DFT results

Within PBE0, MgHg3S2Se2 (space group R3m) is found to have a calculated energy gap of 1.1 eV.
N<sub>2</sub>STi<sub>2</sub> (space group Cmc2<sub>1</sub>, #36) (+1% uniaxial strain along [001]) was studied in evGW0@PBEsol (remark: doubtful: the step to a band edge, which was taken from another method's bands, may not hold here), where its calculated energy gap equals 3.0 eV.
Nb<sub>2</sub>NiSe<sub>6</sub> (space group C2/m, #12) was studied in PBEsol (remark: doubtful: it includes the strain energy of another functional's geometry), where its formation enthalpy equals -0.7 eV atom⁻¹.
In experiments on AgGaO2 (Pna21), the band gap is 2.2 eV (powder). alpha-silver gallate was studied in DSH, where its calculated minimum direct band gap equals 3.951 eV.
Within r²SCAN, Al<sub>5</sub>AuMoTi (space group Pmm2, #25) is found to have a bulk modulus B of 139 GPa.
Ag<sub>5</sub>Lu (space group C2/m, #12) was studied in PBEsol, where its volume equals 18 Å3/atom.
Measurements on Pd3Ti2 (Cmcm) find a volume of 15.33 Å³/atom (diffraction). Within EAM (force field), Pd<sub>3</sub>Ti<sub>2</sub> (space group Cmcm, #63) is found to have a volume of 16 Å3/atom.
Within r²SCAN, B<sub>2</sub>Ru<sub>3</sub>Si<sub>2</sub> (space group Cmmm, #65) is found to have a ρ of 8.328 g/cm^3, a nearest-neighbor distance averaged over all atoms of 2.222 Å, an a of 2.986 Å, a cell length b of 17.85 Å, a unit-cell edge length c of 2.851 Å and a Si-site bond length averaged over the 14 nearest neighbours of 2.674 Å.
Cu7Cd (space group Fm-3m) was studied in r²SCAN-L, where its volume equals 13 Å3/atom.
LaZrAgN (space group Cmcm) was studied in r²SCAN, where its a equals 3.513 Å, its cell length b equals 19.65 Å, its unit-cell edge length c equals 4.552 Å, its ρ equals 7.439 g/cm^3, its nearest-neighbor distance averaged over all atoms equals 2.509 Å and its shortest Zr nearest-neighbour distance equals 2.268 Å.
HgK<sub>2</sub>SiTe<sub>4</sub> (space group P4<sub>2</sub>/mcm, #132) (P-42m order with 0% unlike pairs) was studied in SOGGA, where its volume equals 30 Å3/atom.
Within LDA, AuIn<sub>5</sub>Sc (space group P4/mmm, #123) is found to have a density of states within about 0.2 eV of the Fermi energy of 0.448 states/eV per atom.
Within HSE06, AsAuSr (space group P-6m2, #187) (-1.2% biaxial strain in the (0001) plane) is found to have a density of states within about 0.2 eV of the Fermi energy of 0.175 states/eV per atom, a Fermi velocity averaged over the Fermi surface of 4.395 10⁵ m/s, a strain energy of 4.336 meV per atom and an avg. in-plane stress (+ = tension) of -2.422 GPa.
Hg<sub>2</sub>Mg<sub>3</sub>SSe<sub>4</sub> (space group R3m, #160) (+1.6% uniaxial strain along [0001]) was studied in PBEsol, where its volume equals 27 Å3/atom.
Within PBEsol, Ag<sub>2</sub>Se<sub>2</sub>Tl (space group I4/mmm, #139) is found to have a formation enthalpy of -0.1 eV atom⁻¹.
Within PET-OMat-S+D3(BJ) (machine-learned potential), TlInCl6 (space group C2) (-2.4% biaxial strain in the (001) plane) is found to have a volume of 27 Å3/atom.
Within r²SCAN, HfAgZn6 (space group P4/mmm) is found to have a ρ of 9.150 g/cm^3, a nearest-neighbor distance averaged over all atoms of 2.719 Å, an a of 4.151 Å, a unit-cell edge length c of 7.146 Å and a Hf-site bond length averaged over the 12 nearest neighbours of 2.831 Å.
YScTi2V2Ir4 (space group C222) (-3% biaxial strain in the (001) plane) was studied in r²SCAN+SOC, where its density of states within about 0.2 eV of the Fermi energy equals 0.610 states/eV per atom.
Measurements on Al3B4O12Y (R32) find a = 9.287 Å and a density of 3.72 g/cm³ (huntite type, single crystal). YAB (Al<sub>3</sub>B<sub>4</sub>O<sub>12</sub>Y) (space group R32, #155) was studied in HSE06, where its a equals 9.275 Å, its unit-cell edge length c equals 7.228 Å, its ρ equals 3.747 g/cm^3, its nearest-neighbor distance averaged over all atoms equals 1.492 Å, its shortest B nearest-neighbour distance equals 1.365 Å and its longest B–X distance (X = first-shell neighbor) equals 1.380 Å.
Within GW (G0W0@r²SCAN), Mg<sub>2</sub>Se<sub>5</sub>TeZn<sub>4</sub> (space group Cm, #8) (+2% biaxial strain in the (100) plane, other dimensions held) is found to have a calculated minimum direct band gap of 2.357 eV.
Within rVV10, C<sub>5</sub>H<sub>5</sub>ClIN (space group P2<sub>1</sub>/m, #11) (-2.25% uniaxial strain along [001], other dimensions held) is found to have a calculated minimum direct band gap of 2.049 eV.
RuGe2 (space group P4/mmm) (on the lattice of RuSi2) was studied in r²SCAN, where its density of states within about 0.2 eV of the Fermi energy equals 0.296 states/eV per atom, its polycrystalline shear modulus in the Voigt-Reuss-Hill approximation equals 91.98 GPa, its polycrystalline Young's modulus (Hill) equals 246.5 GPa, its C11 equals 419.3 GPa, its C12 equals 131.5 GPa and its C13 equals 176.1 GPa.
Experimentally, unstrained GeBi2Te4 (R-3m) has a volume of 29.61 Å³/atom (diffraction). Within rVV10, GeBi2Te4 (space group R-3m) (+1% biaxial strain in the (10-10) plane) is found to have a volume of 34 Å3/atom.
Within r²SCAN, In<sub>2</sub>Te (space group Cmcm, #63) (at 1 GPa) is found to have a volume of 30 Å3/atom.